1. BaMnAu2 [No. 123]: rVV10 (remark: doubtful: it includes the strain energy of another functional's geometry) formation energy -0.17 eV/atom
2. Cu6Br2FI3 [P31m]: PBEsol formation energy -0.32 eV/atom
3. Sn4S5Se3 [No. 156], two-dimensional structure, 1 layer: PBE+D3(BJ) formation energy -0.37 eV/atom
4. MnWSi2 [No. 38]: PBEsol formation energy -0.13 eV/atom
5. Tl4Br3Cl [No. 221]: PBEsol formation energy -0.89 eV/atom
6. AlBAs2 [No. 12]: PET-MAD-S 1.6 (machine-learned potential) formation energy -0.06 eV/atom
7. HfWZr4Ti2N8 [No. 139]: PBEsol (remark: doubtful: it includes the strain energy of another functional's geometry) formation energy -1.69 eV/atom
8. La3YN4 [No. 221]: r2SCAN (remark: doubtful: it includes the strain energy of another functional's geometry) formation energy -1.57 eV/atom
9. Al3InP2AsSb [No. 6]: PBEsol formation energy -0.30 eV/atom
10. KP2 [No. 227]: r2SCAN (remark: doubtful) formation energy 0.12 eV/atom
11. Mn2NiPd3Ge3 [No. 38]: AM05 formation energy -0.31 eV/atom
12. C14 SrMg2: PBE (remark: doubtful: it includes the strain energy of another functional's geometry) formation energy -0.14 eV/atom; vs measured: formation enthalpy = -21.3 kJ/mol (Laves phase)
13. chalcopyrite CuGaSe2 [I-42d]: WC formation energy -0.41 eV/atom; vs measured: formation enthalpy = -316.6 kJ/mol
14. Ti4Ta2NbVSi8 [No. 65]: PW91 (remark: doubtful: it includes the strain energy of another functional's geometry) formation energy -0.39 eV/atom
15. HfWCo [No. 69]: BLYP (remark: doubtful: it includes the strain energy of another functional's geometry) formation energy -0.10 eV/atom
16. ZnTiO3 [No. 12]: PBE formation energy -2.33 eV/atom; vs measured: ZnTiO3 (R-3): formation enthalpy = -309.1 kcal/mol (298 K)
17. TiTa2Co9 [No. 156]: SevenNet-0 (machine-learned potential) formation energy -0.19 eV/atom
18. Ga2Cu [No. 225]: MACE-MPA-0 (machine-learned potential) formation energy -0.11 eV/atom
19. AlV2Re [No. 225]: PET-OMAD-S (machine-learned potential) formation energy -0.19 eV/atom
20. Ta3WN4 [No. 187]: SCAN formation energy -0.98 eV/atom
21. Tl2As2TiS6 [No. 147]: PW91 (remark: doubtful: it includes the strain energy of another functional's geometry) formation energy -0.59 eV/atom
22. Si2GeSn [No. 156]: PBEsol formation energy 0.11 eV/atom
23. TaVN2 [No. 8]: PBE formation energy -1.07 eV/atom
24. Sb2Te3 [No. 62], two-dimensional structure, 1 layer: LDA formation energy 0.00 eV/atom
25. MnFeGa2F10 [No. 12]: PBE formation energy -2.37 eV/atom
26. beta-TaNO [P21/c]: r²SCAN+D3(BJ)-ATM formation energy -2.21 eV/atom
27. TaMo3S8 [No. 44]: vdW-DF2 formation energy -1.07 eV/atom
28. Ga3Al2As3Sb2 [No. 160]: PBE+D3(BJ) (remark: doubtful: it includes the strain energy of another functional's geometry) formation energy -0.23 eV/atom
29. BaSr2Cl6 [No. 174]: rSCAN (remark: doubtful: it includes the strain energy of another functional's geometry) formation energy -2.85 eV/atom
30. VPt3 [Pm-3m]: PET-OMat-S (machine-learned potential) formation energy -0.44 eV/atom; vs measured: VPt3 (I4/mmm): formation enthalpy = -110 kJ/mol (direct synthesis calorimetry at 1473 K)
31. C40 TaSi2 [No. 180]: PBE formation energy -0.48 eV/atom; vs measured: formation enthalpy = -28 kcal/mol (C40)
32. LiCo3Fe3Si2Ge2 [No. 160]: PET-OMat-S (machine-learned potential) formation energy -0.27 eV/atom